First-principles data

With PET-OMat-S (machine-learned potential), we obtain for Zr3Ta3Si4 (zirconium tantalum silicide) [Amm2] (remark: without LO-TO splitting) a maximum zone-center phonon frequency (no LO-TO splitting) of 457 1/cm.

Calculations on Ni5Ag2Sn [I4/mmm] (on the lattice of Ni5Cu2Sn) with r2SCAN yield an average DOS within approximately ±0.2 eV of the Fermi level of 0.837 states/eV per atom.

Calculations on ordered Mn8Sn0.5Ge0.5 [C2/m] with r2SCAN yield a computed energy gap of 0.00 eV.

Calculations on La3S4 (lanthanum sulfide) [R-3m] with optB88-vdW yield an average DOS within approximately ±0.2 eV of the Fermi level of 0.284 states/eV per atom.

Calculations on C14H8Se2 [P2_1/c] with rVV10 yield an electron effective mass of 2.11 m_e.

Experiment gives YBi (Fm-3m) a band gap of 0 eV (metallic, no gap). Calculations on YBi intermetallic [Pm-3m] with MS2 yield a computed energy gap of 0.00 eV.

With r2SCAN-L, we obtain for CaTiF6 [Fm-3m] (on the lattice of CaWF6) a computed energy gap of 4.69 eV.

With SCAN, we obtain for Ba2SrZr3O9 (barium strontium zirconium oxide) [Pmm2] (remark: doubtful: it includes the strain energy of another functional's geometry) a ΔE_f of -3.67 eV/atom.

Calculations on Ti2Mn2Ni2GaAl [P-4m2] with PBEsol yield a computed energy gap of 0.00 eV.

Calculations on Pd6Cd intermetallic [R-3] (in the Pd6In lattice) with HSE06 yield an average DOS within approximately ±0.2 eV of the Fermi level of 0.761 states/eV per atom.

With HSE06, we obtain for PdIn2 intermetallic [Fm-3m] an average volume per atom of 21.9 Å3/atom.

Calculations on La2YMn4Sn4 intermetallic [Immm] (pressure: 4 GPa) with PBEsol (remark: not the ground state) yield a magnetic moment of 1.12 Bohr magnetons per atom.

Calculations on Ta5Mn4Co [P4/mmm] with r2SCAN yield a spin polarisation of the electronic states near the Fermi level of 30.93 %, a Hill-averaged shear modulus G_H of 119.6 GPa, a Hill Young's modulus E_H of 308.9 GPa, an elastic stiffness constant C11 of 460.8 GPa, an elastic stiffness constant C12 of 135.8 GPa and an elastic stiffness constant C13 of 144.2 GPa.

Calculations on YbAg2P2 (ytterbium silver phosphide) [P-3m1] (in the YbZn2P2 lattice) with WC yield an average DOS within approximately ±0.2 eV of the Fermi level of 0.843 states/eV per atom.

Calculations on ScCrO4 (scandium chromium oxide) [I4_1/amd] (ferromagnetic) with PBEsol yield a magnetic moment of 0.16 Bohr magnetons per atom.

With r2SCAN, we obtain for HfTa4C3N [Cm] (uniaxial [100] strain of +0.5%) a lattice parameter along the a axis of 10.02 Å, a b-axis length of 4.447 Å, a c lattice constant of 7.065 Å, a crystal density of 14.24 g cm⁻³, an average nearest-neighbor distance of 2.154 Å and a d_min(Ta–first shell) of 2.124 Å.

Calculations on MgHfPd2 intermetallic [Fm-3m] with PBEsol+DMFT yield a largest persistent d-electron local moment in the paramagnet of 0.015 Bohr magnetons, a max. instantaneous d moment of 0.717 Bohr magnetons and a quasiparticle mass enhancement factor m*/m_b of 1.008.

Calculations on C4H8N2O2Se [P-1] with r2SCAN+D4 (remark: doubtful) yield a hole conductivity effective mass (directional harmonic mean) of 3.796 m_e.

With PBEsol, we obtain for Sc3CoZn2 intermetallic [P4/mmm] a magnetic moment of 0.06 Bohr magnetons per atom.

Calculations on MgZr2Mo intermetallic [P4/mmm] with r2SCAN+rVV10 yield a ΔE_f of -0.01 eV/atom.

Calculations on IrSb (iridium antimonide) [P6_3mc] with PBEsol yield a computed energy gap of 0.00 eV.

With LDA, we obtain for Mn3WO6 (manganese tungsten oxide) [R-3] (uniaxial strain ∥ [11-20]: -1.5%, transverse dimensions constant) (remark: not the ground state) a magnetic moment of 1.50 Bohr magnetons per atom.

With r2SCAN, we obtain for ordered KZn0.5Cd0.5As [P-4m2] a ΔE_f of -0.54 eV/atom.

Calculations on Ca2Cu2BiSb (calcium copper bismuth antimonide) [P-4m2] with LDA yield a bulk elastic modulus of 69 GPa.